[PET-OMat-S (machine-learned potential)] Si2GeC3 in #8, Cm order with 33% unlike pairs: relative energy taking the Cm atomic ordering with 50% unlike-species pairs as zero = 6.904 meV/atom
[PBEsol+SOC] manganous bromide in #12: maximum atom-resolved spin moment = 4.382 μB, maximum magnitude of the site-projected orbital moment = 0.012 μB; vs observed: MnBr2 (CdI2 type, P-3m1): ordered moment 5 μB (for Mn)
[PBEsol] Ga2BiSbO8 in #71: V/N = 11.4 Å³/atom
[PBEsol] Cu2HgPbS4 in #121: heat of formation = -0.25 eV atom⁻¹
[rev-vdW-DF2] NbMo3Se7Te in #156, +1% biaxial strain in the (0001) plane: V/N = 21.7 Å³/atom
[SevenNet-l3i5 (machine-learned potential)] UCu2Si2 in #129, +2% biaxial strain in the (100) plane: ΔE vs. the undeformed cell = 6.993 meV/atom, direction-averaged in-plane stress σ_ip (positive for tension) = 3.516 GPa
[EAM (force field)] TiW2Al5 in #123, +0.5% uniaxial strain along [110]: ΔE vs. the undeformed cell = 0.141 meV/atom, axial stress under uniaxial loading (tensile positive) = 0.504 GPa
[HSE06] CmS2 in P21/m, +1.6% uniaxial strain along [001]: maximum atom-resolved spin moment = 6.773 μB
[HSE06@PBE] zirconium(IV) oxide in #61: calculated E_gap = 5.79 eV; vs observed: ZrO2 (phase not stated): band gap 5.8 eV (gate oxide)
[r2SCAN] FeCo15Ni4 in P4/mmm, at 5 GPa: volumetric change = -2.541 %
[PBEsol] YAgSSe in P21: hole effective mass (harmonic mean over directions) = 0.483 m_e
[r2SCAN] PtPdRu6Si4 in #6: density of states within about 0.4 eV of the Fermi energy = 0.689 states/eV per atom
[PBEsol] Ca2Pd2Zn in #71: V/N = 20.7 Å³/atom
[PBEsol] Ca3MoO6 in #12: heat of formation = -2.78 eV atom⁻¹
[MACE-MPA-0 (machine-learned potential)] CsRb3Gd4S8 in #166: heat of formation = -1.85 eV atom⁻¹
[rVV10] C4H10N4Se2 in #2, at 4 GPa (remark: doubtful): hole effective mass (harmonic mean over directions) = 1.459 m_e
[PBEsol] KSmS2 in R-3m: heat of formation = -1.75 eV atom⁻¹
[HSE06] AlVTa2O8 in #82: magnetic moment per atom = 0.17 μB per atom
[MACE-MPA-0 (machine-learned potential)] Pb3Sn2ZnTe6 in #12 (remark: without LO-TO splitting): highest optical phonon frequency at Γ = 134 cm^-1
[WC] fcc elemental tantalum (remark: doubtful: it includes the strain energy of another functional's geometry): structural energy difference relative to the Cccm form = 150.7 meV/atom
[r2SCAN] TiAl5TaFe2 in #8: heat of formation = -0.19 eV atom⁻¹
[HSE06] Co4PtSi5 in #83 (remark: doubtful): V/N = 11.2 Å³/atom
[r2SCAN] HfVMo2N4 in P3m1, -0.5% biaxial strain in the (0001) plane: lattice parameter a = 2.871 Å, c = 11.24 Å, calculated density = 9.874 g/cc, average nearest-neighbor distance ⟨d_NN⟩ = 2.146 Å, minimum distance from N to its nearest neighbors = 2.077 Å, maximum first-shell N–neighbour separation r_max = 2.255 Å
[PBEsol] Heusler NbCo2Al in #225, at 2 GPa: density of states within about 0.2 eV of the Fermi energy = 0.391 states/eV per atom, mean Fermi velocity ⟨v_F⟩ = 2.943 10⁵ m/s, maximum atom-resolved spin moment = 0.987 μB; vs observed: NbCo2Al (Fm-3m) at ambient pressure: ordered moment 0.67 μB (for Co)
[RPA@r²SCAN] MgSiB4 in #47: total-energy difference E − E(ordered P6/mmm) = -9.208 meV/atom
[HSE12+SOC] stannite Cu2HgGeS4 in I-42m, +1% biaxial strain in the (100) plane: V/N = 20.2 Å³/atom; vs observed: unstrained Cu2HgGeS4 (I-42m): volume 19.84 Å³/atom (diffraction)
[r²SCAN+rVV10] CuSnF6 in #163: heat of formation = -2.38 eV atom⁻¹
[r2SCAN] W3MoSi2 in Fmm2, +1% uniaxial strain along [100]: lattice parameter a = 4.952 Å, unit-cell parameter b = 8.383 Å, c = 8.389 Å, calculated density = 13.42 g/cc, average nearest-neighbor distance ⟨d_NN⟩ = 2.524 Å, minimum distance from W to its nearest neighbors = 2.549 Å
[PBEsol] Ti3Ni3Ge2Si in #44 (remark: doubtful): CBM effective mass = 0.88 m_e
[r2SCAN] Sn6Ge2TeSe7 in #139: heat of formation = -0.30 eV atom⁻¹
[r²SCAN+rVV10] C4Cl6 in #12: hole effective mass (harmonic mean over directions) = 2.181 m_e
[DD-RSH-CAM] C2N2S2Se in #62, at 0.5 GPa: calculated direct gap E_g,dir = 4.538 eV